When NiS (nickel sulfide) [P4_2/mmc] is calculated with DFT-PBEsol, the calculated density is 4.931 g/cc, the mean nearest-neighbour distance is 2.170 Å, the a-axis length is 3.276 Å, the c is 5.695 Å and the avg. NN distance at the S site (4 neighbors) is 2.170 Å. As measured, NiS (millerite, R3m) has a density of 5.5 g/cm³ (specific gravity).

We ran DFT-PBEsol on ordered W0.5Mo0.5Si2 [P2] ((010)-plane biaxial strain: -1.6%) and found that its a-axis length is 6.482 Å, its b-axis lattice constant is 4.616 Å, its c is 7.800 Å, its calculated density is 8.370 g/cc, its mean nearest-neighbour distance is 2.520 Å and its d_min(Si–first shell) is 2.511 Å.

We ran DFT-PBE on MoB2 (molybdenum boride) [P6_3/mmc] ((11-20)-plane biaxial strain: +1.5%) and found that its density of electronic states g(E) within roughly 0.2 eV on either side of the Fermi level is 0.209 states/eV per atom, its strain energy is 8.771 meV per atom and its mean biaxial stress (tension positive) is 9.895 GPa.

When MnHgS2 (manganese mercury sulfide) [P3m1] is calculated with DFT-PBEsol (remark: not the ground state), the E_f is -0.3 eV/atom.

When ordered Mg0.5Zn0.5Ga2O4 [F-43m] is calculated with MACE-MPA-0 (machine-learned potential) (remark: without LO-TO splitting), the top zone-centre optical mode is 651 1/cm.

When BaGa2 intermetallic [P4/nmm] is calculated with DFT (r2SCAN) (remark: without LO-TO splitting), the top zone-centre optical mode is 174 1/cm.

When ordered IrGe0.5Si0.5 [P2_1] ((001)-plane biaxial strain: -1.5%) is calculated with DFT-PBE (remark: doubtful), the density of electronic states g(E) within roughly 0.2 eV on either side of the Fermi level is 0.117 states/eV per atom.

We ran MACE-MPA-0 (machine-learned potential) on K2CdSe2O6 [R-3m] and found that its atomic volume is 17 A^3/atom. Experiment gives it a volume of 16.14 Å³/atom (298 K, diffraction).

We ran DFT (LDA) on CoNiGeSi [Pmm2] (remark: doubtful: the average over energy may be far from the value at the Fermi level itself, and can even change the other way) and found that its density of electronic states g(E) within roughly 0.2 eV on either side of the Fermi level is 0.511 states/eV per atom.

When ordered In0.25Ga0.75N [Pm-3m] is calculated with DFT-PBEsol, the calculated E_gap is 0.0 eV. As measured, In0.25Ga0.75N (alloy, P63mc) has a band gap of 2.55 eV (film, 105 nm, 295 K, optical transmission).

When CaGd2O4 [Fd-3m] is calculated with PBE+U, the a-axis length is 9.806 Å.

When ordered In0.25Al0.75P0.25As0.75 [Pm] (-2.4% [001] uniaxial strain, lateral dimensions fixed) is calculated with PBE+D4, the electron effective mass is 0.28 m₀.

We ran DFT-PBEsol on D022 TaAl3 [I4/mmm] and found that its ρλ figure of merit for basal-plane transport is 54.97 10⁻¹⁶ Ω m² and its ρ × λ parallel to the c axis is 38.33 10⁻¹⁶ Ω m².

We ran DFT (LDA) on Sn2MgO3 (tin magnesium oxide) [P4/nmm] and found that its E_f is -1.7 eV/atom.

We ran DFT (LDA) on Mo4RuCo intermetallic [R-3m] and found that its density of electronic states g(E) within roughly 0.2 eV on either side of the Fermi level is 1.400 states/eV per atom.

We ran vdW-DF-cx on Li2HfWO6 (lithium hafnium tungsten oxide) [R3] (keeping the Li2TiWO6 lattice) and found that its direction-averaged hole mass m_h (harmonic mean) is 2.215 m₀.

We ran PBE+D3(BJ) on Li2HN [R3m] and found that its E_f is -0.5 eV/atom. In the lab, Li2HN (cubic) shows a formation enthalpy of -221 kJ/mol (298 K).

We ran DFT-PBEsol on TlPbBr3 [Pm-3m] (remark: doubtful) and found that its one-third of the trace of the high-frequency dielectric tensor is 4.827 and its static refractive index n(0) averaged over directions is 2.197.

When PbCd5Se6 [P3m1] (-1.2% biaxial strain in the (0001) plane) is calculated with DFT-PBE, the strain energy is 2.171 meV per atom and the mean biaxial stress (tension positive) is -0.816 GPa.

When Mo2SeTe3 [P3m1] is calculated with GW (G0W0 from PBEsol), the calculated E_gap is 0.7 eV.

We ran PET-MAD-S 1.6 (machine-learned potential) on Zr3Sn3N8 [Imm2] and found that its Voigt–Reuss–Hill shear modulus is 94.22 GPa and its E_Hill is 244.3 GPa.

We ran DFT-PBEsol on PbSn2SSe2 [P-3m1] (-3.6% biaxial strain in the (11-20) plane) (remark: without LO-TO splitting) and found that its top zone-centre optical mode is 222 1/cm.

When InBPAs [Pmm2] is calculated with DFT-PBE, the calculated density is 4.954 g/cc, the mean nearest-neighbour distance is 2.223 Å, the a-axis length is 3.625 Å, the b-axis lattice constant is 3.739 Å, the c is 5.725 Å and the avg. NN distance at the B site (4 neighbors) is 2.138 Å.

When Sr2TiPbO6 (strontium titanium lead oxide) [P4/mmm] is calculated with DFT-PBE, the E_f is -2.3 eV/atom.